Formula; Space group; System; Functional; Remark; Result; measured
Fe5PtNi4; P4/mmm, No. 123; -; GGA-PBEsol; -; mean atomic volume 11 A^3/atom; -
TiPt3Si4; Pm, No. 6; -; PET-OMAD-S (machine-learned potential); -; mean atomic volume 15 A^3/atom; -
Mn2CoGaN; P4/mmm, No. 123; -; GGA-PBE; -; mean atomic volume 11 A^3/atom; -
KScZr2O6; Pmm2, No. 25; -; SevenNet-0 (machine-learned potential); without LO-TO splitting; highest Γ-point phonon frequency 712 cm⁻¹; -
Ga2TeS; P4/mmm; -; GGA-PBEsol; -; "a-axis lattice constant 3.919 angstrom; c lattice constant 5.531 angstrom; ρ_calc 5.847 g/cc; average nearest-neighbour interatomic distance 2.765 angstrom; shortest Ga–neighbor distance in the first coordination shell 2.765 angstrom; longest Ga–X distance (X = first-shell neighbor) 2.771 angstrom"; -
AlCl3; C2/m, No. 12; 2 GPa; PBE+D3(BJ); -; electron effective mass 0.88 mₑ; -
LiSbSe2; R-3m, No. 166; -; WC; -; electron effective mass 0.16 mₑ; -
Li3Al2; R-3m, No. 166; under biaxial strain of +1% in the (0001) plane; RPBE; -; "electronic DOS in a window of about ±0.2 eV centered on the Fermi energy 0.204 states/eV per atom; E_strained − E_unstrained 1.093 meV/atom; average in-plane stress (tensile positive) 1.167 GPa"; -
NaBiZr2O6; P4/mmm, No. 123; -; WC; -; mean atomic volume 14 A^3/atom; -
Nb2O5; P2/m, No. 10; -; GGA-PBEsol; -; mean atomic volume 14 A^3/atom; Nb2O5 (C2/c): volume 11.91 Å³/atom (diffraction)
NiMoP2; P63/mmc, No. 194; under uniaxial strain of +2.4% in the [0001] direction; MACE-MPA-0 (machine-learned potential); -; mean atomic volume 13 A^3/atom; -
Ba2CaHf3O9; Cmmm, No. 65; -; GGA-PBEsol; -; electron effective mass 0.47 mₑ; -
In3GaSe3S; -; 2D sheet, biaxially strained in plane by +2.4%; GGA-PBEsol; doubtful; valence band maximum below the vacuum level 5.8 eV; -
MnP-type CrP; Pnma; -; PET-OMat-S (machine-learned potential); -; mean atomic volume 12 A^3/atom; volume 12.47 Å³/atom (diffraction)
LiCo2C2O7; Cc; -; r2SCAN meta-GGA; -; net magnetization 0.1 μB/atom; -
MnFe2Ni9; P-3m1; +1.5% biaxial strain in the (0001) plane; SevenNet-l3i5 (machine-learned potential); -; mean atomic volume 11 A^3/atom; -
Sc2PbS4; Pnma, No. 62; under uniaxial strain of +3% in the [001] direction; GGA-PBE; -; "a-axis lattice constant 11.64 angstrom; length of lattice vector b 3.752 angstrom; c lattice constant 14.17 angstrom; ρ_calc 4.565 g/cc; average nearest-neighbour interatomic distance 2.653 angstrom; shortest Sc–neighbor distance in the first coordination shell 2.570 angstrom"; "Sc2PbS4 (Pnma): a = 11.659, b = 3.753, c = 13.693 Å (diffraction, on the paper's own axes); unstrained Sc2PbS4 (orthorhombic): density 4.711 g/cm³ (X-ray density)"
Sr2MgWO6; P4/mcc, No. 124; -; PET-MAD-S 1.6 (machine-learned potential); -; "maximum zone-centre vibrational frequency of the computational cell 865.2 cm⁻¹; energy difference ΔE with respect to the I4/m ordered configuration 107.8 meV/atom"; -
Al2SbAs; Pmn21, No. 31; -; HSE06@PBE; -; theoretical energy gap 1.4 eV; -
Ta3Ge2Si; P-3m1, No. 164; -; GGA-PBEsol; doubtful: it includes the strain energy of another functional's geometry; formation enthalpy 0.0 eV/atom; -
NaBiS2; R-3m, No. 166; -; r2SCAN meta-GGA; -; theoretical lowest direct bandgap 1.948 eV; NaBiS2 (alloy, Fm-3m): band gap 1.4 eV (nanostructure, optical absorption)
Si4GeC2Sn; Pm, No. 6; under biaxial strain of +3% in the (100) plane; GGA-PBE; -; electronic DOS in a window of about ±0.2 eV centered on the Fermi energy 0.237 states/eV per atom; -
In6PAs5; P3m1, No. 156; under biaxial strain of +2.4% in the (0001) plane; GGA-PBEsol; "doubtful: differences from other cells or methods may come from unequal k-meshes, smearings or other settings; without LO-TO splitting"; highest Γ-point phonon frequency 303 cm⁻¹; -
CoNi3Si8; C2/m, No. 12; under uniaxial strain of +2% in the [010] direction; PW91; -; electronic DOS in a window of about ±0.4 eV centered on the Fermi energy 0.192 states/eV per atom; -